C8H5MnO3 in P21/c was studied in r²SCAN+rVV10, where its average Bader volume of Mn equals 9.1 Å^3, its average Bader volume of H equals 6.1 Å^3, its average Bader volume of C equals 10.7 Å^3 and its average Bader volume of O equals 19.4 Å^3.
Within r²SCAN, Ag2Al6Ba in #123 is found to have a color coordinate L* of 89, an a* coordinate in CIELAB color space of 0.00, a color parameter b* of -1 and a metric chroma C*ab of 1.
Ba3Bi2SSr in #71 was studied in r²SCAN+rVV10, where its me* along b equals 0.20 mₑ, its me*[100] equals 0.27 mₑ and its me*[001] equals 1.0 mₑ.
Na2Cd(SO4)2·4H2O in P21/c was studied in r²SCAN, where its bandgap pressure coefficient αP equals 105 meV/GPa, its calculated ∂Eg/∂(ln V) equals -3.69 eV, its calculated volume deformation potential of the minimum direct band gap equals -3.89 eV and its inverse volume compressibility equals 35.2 GPa.
Within r²SCAN+rVV10, Br2CsRe3Se4 in #14 is found to have an electron effective mass along a direction 7° from [100] of 0.62 mₑ and an electron effective mass at 7° from the normal to the ab plane of 1.2 mₑ.
Within r²SCAN shifted to the HSE06 gap, CuGa2LiS4 in #82 is found to have a direct absorption edge (α = 1 μm⁻¹) of 3.03 eV, a calculated optical absorption onset relative to Eg of 0.08 eV, a direct absorption edge (α = 10 μm⁻¹) of 3.74 eV, a direct absorption coefficient at 589 nm of 0.00 per μm and a limiting efficiency of a 0.5-micrometre-thick solar cell based on the direct absorption spectrum of 4.3 %.
Within r²SCAN, ZrTa2Nb in P4/mmm is found to have a Fermi-level DOS projected onto Zr 4d orbitals (per eV per Zr atom) of 1.18, a Fermi-level DOS projected onto Ta 5d orbitals (per eV per Ta atom) of 1.27 and a Fermi-level DOS projected onto Nb 4d orbitals (per eV per Nb atom) of 0.93.
Within r²SCAN, Au4CaLaMg2 in #166 is found to have a mean atoms-in-molecules (AIM) charge on Ca of 1.41 e, a mean atoms-in-molecules (AIM) charge on La of 1.62 e, a mean atoms-in-molecules (AIM) charge on Mg of 1.52 e and a mean atoms-in-molecules (AIM) charge on Au of -1.52 e.
Within r²SCAN, BInTi2Zr in #123 is found to have an average Bader volume of Zr of 15.5 Å^3, an average Bader volume of Ti of 12.3 Å^3, an average Bader volume of In of 30.9 Å^3 and an average Bader volume of B of 16.9 Å^3.
CrFeP2 in #31 was studied in r²SCAN, where its average volume per atom equals 12.3 Å3/atom.
Within r²SCAN with spin–orbit coupling, Cs2CdVBr6 in Fm-3m is found to have an orbital moment per V atom (M ∥ c) of -0.017 μ_B and an orbital magnetic moment of vanadium with spins along the a axis of -0.016 μ_B.
Measurements on NiO6Sr2W (I4/m) find an ordered moment of 1.9 μB (for Ni, give or take 0.2, at 1.5 K, by neutron diffraction, on a powder). Within r²SCAN+U, NiO6Sr2W in #87 is found to have a largest sphere-integrated spin magnetic moment of 1.71 μ_B.